Formula & Symmetry & Case & expt. & Theory & Remark & Result \\
\hline
WMnF$_{6}$ & R$\bar{3}$, rhombohedral & - & - & rev-vdW-DF2 & - & density of states N(E) averaged over approximately E$_{F}$ ± 0.2 eV 0.840 states/eV per atom; spin polarization near E$_{F}$ -100 %; highest spin moment of any atom 4.464 Bohr magnetons \\
HfNiBi & F-43m & +1.5% biaxial strain in the (110) plane & - & HSE06 & without LO-TO splitting & highest-frequency Γ mode without LO–TO splitting 188 cm⁻¹ \\
lanthanum yttrium oxide & P$\bar{3}$m1, trigonal & - & - & PET-MAD-S 1.6 (machine-learned potential) & - & lattice thermal conductivity (κ$_{xx}$ + κ$_{yy}$ + κ$_{zz}$)/3 at 300 K 2.205 W/(m·K); in-plane (⊥ c) lattice thermal conductivity at 300 K 2.430 W/(m·K); c-axis phonon thermal conductivity κ$_{ph}$ at T = 300 K 1.755 W/(m·K); orientation-averaged phonon thermal conductivity at 300 K for isotopically pure material 2.206 W/(m·K) \\
Mg$_{4}$Cl$_{3}$FAt$_{4}$ & I$\bar{4}$2m, tetragonal & - & - & rVV10 & - & orientationally averaged effective hole mass (harmonic average) 1.079 mₑ \\
PbHfGe$_{2}$O$_{8}$ & P2/m, monoclinic & - & - & PET-OMat-S (machine-learned potential) & - & atomic volume 11.7 Å³ per atom \\
Al$_{5}$InN$_{4}$As$_{2}$ & R3, rhombohedral & +2.4% equibiaxial strain in (0001) & - & LDA & - & calculated bandgap energy 0.71 eV \\
GaCuAgSc & F$\bar{4}$3m, cubic & - & - & HSE06 & - & calculated bandgap energy 0.00 eV \\
KIF2 & P63/mmc & +3% biaxial strain in the (10-10) plane, other dimensions held & - & PET-MAD-S 1.6 (machine-learned potential) & - & wavenumber of the lowest-lying optical phonon at the Brillouin zone centre (negative if imaginary) -30.27 cm⁻¹ \\
rubidium indium molybdate & P$\bar{3}$m1, trigonal & - & volume = 18.62 Å³/atom (diffraction) & HSE06 & - & atomic volume 19.3 Å³ per atom \\
TaHf$_{2}$CN & R3m, rhombohedral & - & - & vdW-DF-cx & - & density of states N(E) averaged over approximately E$_{F}$ ± 0.2 eV 0.224 states/eV per atom \\
CaBaN$_{4}$ & C2, monoclinic & -2% equibiaxial strain in (001) & - & PBEsol & - & calculated bandgap energy 0.00 eV \\
tellurium dioxide & Fdd2, orthorhombic & - & TeO2 (alpha-TeO2 (paratellurite), P41212): smallest direct gap = 3.79 eV (powder, diffuse reflectance spectroscopy) & DD-r2SCANH & - & calculated smallest direct gap 5.697 eV \\
Zn5CdTe5Se & Cm & - & - & PBEsol & - & m$_{e}$* 0.08 mₑ \\
Sr$_{3}$Na$_{3}$AsSb$_{2}$ & P$\bar{6}$2m, hexagonal & at 4.5 GPa & - & r2SCAN & - & a-axis lattice constant 7.823 Å; unit cell dimension c 4.638 Å; calculated density 4.393 g/cm³; mean nearest-neighbour distance 3.050 Å; minimum first-shell coordination distance d$_{min}$ of Na 2.948 Å; longest Na bond length in the first coordination shell 3.662 Å \\
Zn$_{6}$CdO$_{7}$ & R3m, rhombohedral & - & - & HSE06 & - & calculated bandgap energy 1.64 eV \\
GaMn$_{2}$W & Fm$\bar{3}$m, cubic & - & - & r2SCAN & - & density of states N(E) averaged over approximately E$_{F}$ ± 0.2 eV 0.400 states/eV per atom; mean Fermi speed 3.826 10⁵ m/s; spin polarization near E$_{F}$ -11.97 %; highest spin moment of any atom 3.312 Bohr magnetons \\
Zn$_{6}$Pd$_{3}$Ti$_{2}$Zr & Imm2, orthorhombic & - & - & r2SCAN & - & a-axis lattice constant 4.385 Å; lattice constant b 13.14 Å; unit cell dimension c 6.253 Å; calculated density 8.278 g/cm³; mean nearest-neighbour distance 2.644 Å \\
Ti$_{2}$HfS$_{6}$ & R$\bar{3}$, rhombohedral & - & - & PET-OMat-S+D3(BJ) (machine-learned potential) & - & wavenumber of the lowest-lying optical phonon at the Brillouin zone centre (negative if imaginary) 69.72 cm⁻¹ \\
NiCoCu$_{10}$ & I4/mmm, tetragonal & - & - & PBEsol & - & net spin moment 0.17 Bohr magnetons per atom \\
C49 hafnium digermanide & - & ε$_{biax}$ = +1.5% in the (001) plane, all other strains zero & - & r2SCAN+D3(BJ)-ATM & - & density of states N(E) averaged over approximately E$_{F}$ ± 0.2 eV 0.276 states/eV per atom; energy difference ΔE with respect to the unstrained lattice 6.519 meV per atom; mean in-plane normal stress in the tension-positive convention 3.825 GPa \\
Ta5NbRu2 & I4/mmm & - & - & PET-OMAD-S (machine-learned potential) & - & polycrystalline shear modulus in the Voigt-Reuss-Hill approximation 75.70 GPa; isotropic Young's modulus in the Voigt–Reuss–Hill (VRH) scheme 202.8 GPa; highest Γ-point phonon frequency of the simulation cell 222.1 cm⁻¹; mixing enthalpy with respect to P4/mmm Ta$_{3}$Ru and P4/mmm Nb$_{3}$Ru -12.76 meV per atom; ν$_{H}$ 0.340; longitudinal sound speed in the polycrystalline material 4.545 km/s \\
perovskite lanthanum lutetium oxide & - & uniaxial strain ε = +2% along [100] & - & PBEsol & - & energy difference ΔE with respect to the unstrained lattice 3.457 meV per atom; applied uniaxial stress (σ > 0 for tension) 3.885 GPa \\
Ga$_{5}$N$_{2}$As$_{2}$Sb & R3m, rhombohedral & - & - & r2SCAN & - & formation enthalpy -0.07 eV per atom \\
B2NP & Pmc21 & +1.2% biaxial strain in the (001) plane & - & HSE06 & - & calculated smallest direct gap 1.928 eV \\
bismuth telluride bromide & P2$_{1}$/m, monoclinic & - & BiTeBr (rhombohedral): band gap = 0.62 eV & HSE06+D3 & - & calculated bandgap energy 1.78 eV \\
Zn2SiO4 & Pbam & - & - & r2SCAN+rVV10 & - & m$_{e}$* 0.30 mₑ \\
GaTlPAs & R3m, rhombohedral & using the InGaPAs cell parameters & - & PBEsol & - & density of states N(E) averaged over approximately E$_{F}$ ± 0.2 eV 0.032 states/eV per atom \\
Al$_{2}$ZnAuY & I4mm, tetragonal & using the YCuZnAl$_{2}$ cell parameters & - & PBEsol & - & calculated bandgap energy 0.00 eV \\
PtIr & P4/nmm, tetragonal & using the FePt cell parameters & - & HSE06 & doubtful: it relaxed to a cell whose proportions differ from the given one's by over 8%; without LO-TO splitting & highest-frequency Γ mode without LO–TO splitting 215 cm⁻¹ \\
Cd$_{4}$MgO$_{5}$ & I4/m, tetragonal & +2% equibiaxial strain in (100) & - & HSE06 & without LO-TO splitting & highest-frequency Γ mode without LO–TO splitting 459 cm⁻¹ \\
Ga$_{2}$NAs & P3m1, trigonal & +0.5% equibiaxial strain in (0001) & - & HSE06 & - & calculated bandgap energy 0.00 eV \\
HfScN$_{2}$ & R$\bar{3}$m, rhombohedral & - & - & vdW-DF-cx & doubtful: it includes the strain energy of another functional's geometry & relative total energy (P4/mmm phase taken as zero) 5.57 meV per atom \\